Computed values

DFT-PBEsol run on FeIrPt6 (I4/mmm), -1% biaxial strain in the (001) plane finished: lattice strain Δd/d0 of the (001) planes = 1.125 %
MACE-MPA-0 (machine-learned potential) run on Cr3W3Ge2 (R32) finished: atomic volume = 13.7 Å^3/atom
PET-OMat-S (machine-learned potential) run on HfMn2Ni9 (P4/mmm) finished: bulk modulus B = 173 GPa
DFT-PBEsol run on ordered Cs2AuAs0.5P0.5 (Amm2), -0.8% uniaxial strain along [100] finished: atomic volume = 34.3 Å^3/atom
DFT (r2SCAN) run on SrSnTi2O6 (R3), on the lattice of SrSnHf2O6 (remark: doubtful) finished: conduction-band effective mass = 4.00 m_0
MACE-MPA-0 (machine-learned potential) run on In2GaPBi2 (I-4m2) (remark: without LO-TO splitting) finished: top zone-centre optical mode = 258 1/cm
optB88-vdW run on NaInSb (P1) (remark: doubtful: it includes the strain energy of another functional's geometry) finished: formation energy from the elements = -0.27 eV atom⁻¹
DFT-PBEsol run on Hf4Zn2Sn5 (P2/m) finished: DOS near EF (about ±0.4 eV) = 0.568 states/eV per atom
HSE12s run on Co2B (dicobalt boride) (I4/mcm) (remark: doubtful: it relaxed to a cell whose proportions differ from the given one's by over 8%) finished: magnetization M = 1.26 μB per atom [measured: saturation moment per atom 0.5222 μB (single crystal, easy-axis spontaneous magnetization from Arrott-Belov plots)]
DFT (LDA) run on KIrSe2 (R-3m) finished: formation energy from the elements = -0.67 eV atom⁻¹
hybrid DFT (HSE06) run on BaCuSi (P6_3/mmc) finished: DOS near EF (about ±0.2 eV) = 0.477 states/eV per atom
rev-vdW-DF2 run on As (R-3m) finished: atomic volume = 27.7 Å^3/atom [measured: As (Cmce): volume 22.43 Å³/atom (diffraction)]
hybrid DFT (HSE06) run on EuPd5 (F-43m) finished: theoretical Eg = 0.00 eV
MACE-MPA-0 (machine-learned potential) run on ScPdLiAl (F-43m), on the lattice of ScNiLiAl finished: Hill-averaged shear modulus GH = 55.60 GPa, VRH Young's modulus = 145.2 GPa, elastic stiffness coefficient c11 = 168.3 GPa, elastic stiffness coefficient c12 = 102.6 GPa, elastic stiffness coefficient c44 = 79.06 GPa, VRH Poisson's ratio = 0.306
r2SCAN+rVV10 run on Ru2N (I4_1/amd) finished: formation energy from the elements = 0.43 eV atom⁻¹
LMBJ run on CsKPdSi2 (P3m1), on the lattice of CsRbPdSi2 finished: conduction-band effective mass = 0.40 m_0
TM run on Sc3In3Sb2Se4 (P-1), on the lattice of Sc3In3Sb2Te4 finished: theoretical Eg = 0.00 eV
hybrid DFT (HSE06) run on CuCd2GaS4 (I-42m), -0.5% uniaxial strain along [001] finished: atomic volume = 22.1 Å^3/atom
GW (G0W0@r2SCAN) run on ordered PbS0.4Se0.2Te0.4 (I4mm) (remark: doubtful) finished: photon energy at which the absorption coefficient reaches 10 μm⁻¹ = 1.522 eV
DFT (r2SCAN) run on ordered Cd0.25Hg0.5Zn0.25Te (I-4) finished: atomic volume = 33.4 Å^3/atom
hybrid DFT (HSE06) run on In3S4 (Fd-3m) finished: formation energy from the elements = -0.57 eV atom⁻¹
hybrid DFT (HSE06) run on CdPb4Se5 (I4/mmm), +2% biaxial strain in the (110) plane, other dimensions held finished: conduction-band effective mass = 0.23 m_0
bond-order (force field) run on ordered Cd0.5Zn0.5Te (Pna2_1), -3.6% uniaxial strain along [001] finished: atomic volume = 30.0 Å^3/atom
vdW-DF2 run on ZnRhTe (F-43m), +1.2% biaxial strain in the (110) plane (remark: doubtful: the differences between the cells may be largely numerical noise or rounding) finished: DOS near EF (about ±0.2 eV) = 0.619 states/eV per atom
DFT (r2SCAN) run on CoNi3Ge2Si2 (Pm) finished: formation energy from the elements = -0.34 eV atom⁻¹
PET-OMat-S (machine-learned potential) run on TaAg2Al2Ge (I4/mmm) (remark: doubtful: the cell is unstable against strain in DFT) finished: elastic stiffness coefficient c11 = 126.3 GPa, elastic stiffness coefficient c12 = 121.0 GPa, elastic stiffness coefficient c13 = 63.30 GPa, elastic stiffness coefficient c33 = 144.6 GPa, elastic stiffness coefficient c44 = -103.2 GPa
rVV10 run on AmNTe (P4/nmm) finished: DOS near EF (about ±0.2 eV) = 0.934 states/eV per atom, spin polarization around the Fermi energy = 35.10 %, largest on-site spin moment = 5.432 μB
hybrid DFT (HSE06) run on AuAlTi2O6 (P4/mmm), at 9 GPa finished: atomic volume = 10.4 Å^3/atom
DFT-PBEsol run on Hf4MnCu (P4/mmm) finished: atomic volume = 17.7 Å^3/atom
DFT-PBEsol run on Ti3Nb2C4 (C2/m) finished: formation energy from the elements = -0.83 eV atom⁻¹
hybrid DFT (HSE06) run on ZrWNbC3 (P3m1) finished: DOS near EF (about ±0.2 eV) = 0.263 states/eV per atom
DFT (r2SCAN) run on Au8Ge (I4/mmm) finished: Hill-averaged shear modulus GH = 9.11 GPa, VRH Young's modulus = 26.74 GPa, elastic stiffness coefficient c11 = 142.5 GPa, elastic stiffness coefficient c12 = 136.4 GPa, elastic stiffness coefficient c13 = 136.2 GPa, elastic stiffness coefficient c33 = 150.8 GPa